| crystal | symmetry | case | method | result | measured |
|---|---|---|---|---|---|
| tetragonal B₂CoNb₂ | P4/mbm, #127 | - | DFT (r2SCAN) | maximum on-site magnetic moment 1.70 μB; magnetization 0.42 T; magnitude of the spin polarization at the Fermi level 6 %; lowest energy among non-FM spin configurations, referenced to FM 18 meV per magnetic atom | - |
| As2TeSe2 | R-3m | (01-18) surface | r²SCAN+rVV10 | surface energy γ 0.33 J/m^2 | - |
| tetragonal BaBe₂N₂ | I4/mcm, #140 | (001) slab | DFT (r2SCAN) | ionisation energy 1.23 eV | - |
| trigonal Na₄SSe₄W | P3, #143 | - | DFT (r2SCAN) | net magnetic moment μ 0.00 μB per atom | - |
| L12-ordered CoNi₃ | - | double counting: fixed, bands: r2scan, kelvin: 600 | r²SCAN+DMFT at 600 K with a fixed double counting, paramagnetic | gap in the paramagnetic DMFT spectral function 0.0 eV; largest screened local moment along one axis from paramagnetic DMFT 0.97 μB | - |
| rhombohedral InN₅Y₄ | R3̄m, #166 | - | DFT (r2SCAN) | heat of formation -1.55 eV per atom | - |
| MgFeGe | P4/nmm | - | DFT (r2SCAN) | rigidity modulus 46 GPa; elastic modulus 118 GPa | - |
| trigonal Cd₂O₇Sb₂ | P3₁21, #152 | - | DFT (r2SCAN) | calculated band gap 1.60 eV | - |
| hexagonal FeGaO₆Rh₂ | P6̄m2, #187 | - | r²SCAN+U | net magnetic moment μ 0.00 μB per atom | - |
| orthorhombic Fe₂MgY | Pmma, #51 | - | PET-OMat, harmonic, on a structure that the potential relaxed and DFT didn't | minimum optical mode frequency at Γ from a machine-learning force field (MLFF, imaginary modes negative) 92 cm^-1; ML-potential frequency of the top Gamma-point phonon excluding the LO shift 262 cm^-1; lowest cell-doubling zone-boundary phonon frequency (MLIP, imaginary modes shown as negative) 47 cm^-1; MLIP minimum phonon frequency ω_min (negative if imaginary, otherwise 0) 0 cm^-1; highest phonon frequency from a machine-learned interatomic potential 281 cm^-1; first moment of the normalised phonon DOS from a machine-learned potential 172 cm^-1 | - |
| trigonal Ba₃Ge₂Sn₄ | P3̄m1, #164 | - | DFT (r2SCAN) | heat of formation -0.65 eV per atom | - |
| monoclinic BaF₆MgV | P2/m, #10 | - | r²SCAN+U | heat of formation -3.65 eV per atom | - |
| triclinic Cu₃Ga₂Sb₃ | P1, #1 | - | r²SCAN+rVV10 | net magnetic moment μ 0.00 μB per atom | - |
| tetragonal FeGe | I4̄m2, #119 | - | DFT (r2SCAN) | calculated band gap 0.00 eV | FeGe (hexagonal kagome (CoSn type), P6/mmm): band gap = 0 eV (metallic, no gap) |
| monoclinic GeRu₃Sc | P2₁/m, #11 | - | DFT (r2SCAN) | average volume per atom 15.1 Å3/atom | - |
| hexagonal N₇Si₄SrTi | P6₃mc, #186 | (101̄0) slab | DFT (r2SCAN) | surface energy γ 1.91 J/m^2 | - |